Compound; Space group; System; Method; V/N [A^3/atom]; experiment
CuAu-type IrNb; -; biaxially strained by -0.8% in the (100) plane; PET-MAD-S 1.6 (machine-learned potential); 15.9; unstrained IrNb (P4/mmm): volume = 15.67 Å³/atom (diffraction)
monoclinic CdPb₃SeTe₃; Cm; at 2 GPa; GGA-PBEsol; 29.4; -
rhombohedral Ta₃W₅; R32; -; TM; 16.8; -
cubic PtTi; P2₁3; -; r2SCAN+rVV10; 16.0; PtTi (Pm-3m): volume = 16.26 Å³/atom (diffraction)